- monoclinic ordered La$_{3}$As$_{1.5}$P$_{0.5}$ (#8), +1.5% axial strain in the [100] direction: HISS computed energy band gap 0.00 eV
- orthorhombic Au$_{4}$CuGa (#65): rev-vdW-DF2 computed energy band gap 0.00 eV
- trigonal YInW$_{2}$O$_{8}$ (#164): HSE06 computed energy band gap 5.31 eV
- orthorhombic AgAlO$_{2}$ (#33): PBEsol computed energy band gap 0.76 eV; vs measured: band gap 2.83 eV
- rhombohedral SrNiBr$_{6}$ (#166): optB86b-vdW computed energy band gap 0.00 eV
- tetragonal YHfRu$_{2}$ (#123): OFR2 computed energy band gap 0.00 eV
- rhombohedral ZrSn$_{2}$S$_{6}$ (#148): SCAN+rVV10 computed energy band gap 0.84 eV
- monoclinic LaAuTe$_{2}$ (#12): DD-PBE0 computed energy band gap 1.04 eV
- anatase TiO$_{2}$: LDA computed energy band gap 2.00 eV; vs measured: band gap 3.2 eV (anatase, bulk)
- ScNbO4 (C2/c), on the lattice of LuNbO4: RS-DDH computed energy band gap 5.24 eV; vs measured: unstrained ScNbO4 (monoclinic wolframite-type, P2/c): band gap 4.8 eV (powder, UV-vis diffuse reflectance)
- tetragonal Sc$_{4}$Au$_{6}$LiCu (#107): HSEsol computed energy band gap 0.00 eV
- orthorhombic NiRh$_{2}$ (#71): HSE12s computed energy band gap 0.00 eV
- tetragonal AlNbO$_{4}$ (#109), cell parameters taken from GaNbO$_{4}$: r2SCAN computed energy band gap 2.53 eV
- monoclinic Ca$_{2}$Sc$_{2}$O$_{5}$ (#12): LDA computed energy band gap 3.28 eV
- tetragonal Li$_{4}$OI$_{2}$ (#139): r2SCAN computed energy band gap 4.94 eV
- rhombohedral YPdAu$_{4}$ (#160): HSEsol computed energy band gap 0.00 eV
- trigonal ordered AlP$_{0.5}$As$_{0.5}$ (#156): HISS computed energy band gap 2.62 eV
- orthorhombic TaZrWSi$_{6}$ (#42): WC computed energy band gap 0.00 eV
- trigonal ordered W$_{0.75}$Mo$_{0.25}$S$_{1.25}$Se$_{0.75}$ (#156): rVV10 computed energy band gap 0.56 eV
- tetragonal Ta$_{4}$Mn (#87): HSE06 computed energy band gap 0.00 eV
- orthorhombic ordered In$_{0.75}$Ga$_{0.25}$Sb (#38): r²SCANh computed energy band gap 0.29 eV
- cubic Mg$_{6}$PbO$_{8}$ (#225): HSE06 computed energy band gap 3.82 eV
- hexagonal NaLuO$_{2}$ (#194), +2% axial strain in the [1$\bar{1}$00] direction: HSE06 computed energy band gap 5.15 eV
- HgSc2SeTe3 (P1), on the lattice of HgAl2SeTe3: LDA computed energy band gap 0.92 eV